{"formula": "monoclinic Bi4ZnO9", "sg": "P2/c, monoclinic", "xc": "r²SCAN", "formation energy from the elements [eV atom⁻¹]": -1.1}
{"formula": "cubic Mg32Si15Bi", "sg": "Im-3m, cubic", "xc": "r2SCANh", "formation energy from the elements [eV atom⁻¹]": -0.2}
{"formula": "Fe4Ni5Zn", "sg": "C2/m", "xc": "r²SCAN", "formation energy from the elements [eV atom⁻¹]": -0.1}
{"formula": "LiTlCdSe3", "sg": "Cm", "xc": "r2SCAN+rVV10", "formation energy from the elements [eV atom⁻¹]": -0.7}
{"formula": "CuCd2AlTe4", "sg": "Pmn21", "xc": "r2SCAN+rVV10", "formation energy from the elements [eV atom⁻¹]": -0.4}
{"formula": "cubic Y3BiO", "sg": "Pm-3m, cubic", "xc": "r2SCAN+rVV10", "formation energy from the elements [eV atom⁻¹]": -1.5}
{"formula": "hexagonal iridium monoboride", "sg": "P-6m2, hexagonal", "xc": "r²SCAN", "formation energy from the elements [eV atom⁻¹]": -0.2}
{"formula": "ScCo3Al2", "sg": "P-3m1", "xc": "GGA-PBEsol", "formation energy from the elements [eV atom⁻¹]": -0.5}
{"formula": "triclinic ordered In0.25Al1.75Te4O11", "sg": "P1, triclinic", "xc": "r2SCANh", "formation energy from the elements [eV atom⁻¹]": -1.7}
{"formula": "BaNd2CuO5", "sg": "P4/mbm", "xc": "r²SCAN", "formation energy from the elements [eV atom⁻¹]": -2.9}
{"formula": "monoclinic Ba3LaO4", "sg": "C2/m, monoclinic", "xc": "r²SCAN", "formation energy from the elements [eV atom⁻¹]": -2.8}
{"formula": "monoclinic SrLaTa2O3N3", "sg": "Pc, monoclinic", "xc": "r2SCAN+rVV10", "formation energy from the elements [eV atom⁻¹]": -2.5}
{"formula": "orthorhombic Zr36CrGe17N18", "sg": "Amm2, orthorhombic", "xc": "GGA-PBEsol", "formation energy from the elements [eV atom⁻¹]": -1.3}
{"formula": "Pd5Si", "sg": "C2/m", "xc": "GGA-PBEsol", "formation energy from the elements [eV atom⁻¹]": -0.4}
{"formula": "orthorhombic dysprosium orthoferrite", "sg": "Pnma, orthorhombic", "xc": "r2SCAN+U", "formation energy from the elements [eV atom⁻¹]": -2.9, "observed": "formation enthalpy -1379 kJ/mol (compiled experimental thermochemistry)"}
{"formula": "tetragonal SrAu2Zn9", "sg": "I41/amd, tetragonal", "xc": "r²SCAN", "formation energy from the elements [eV atom⁻¹]": -0.3}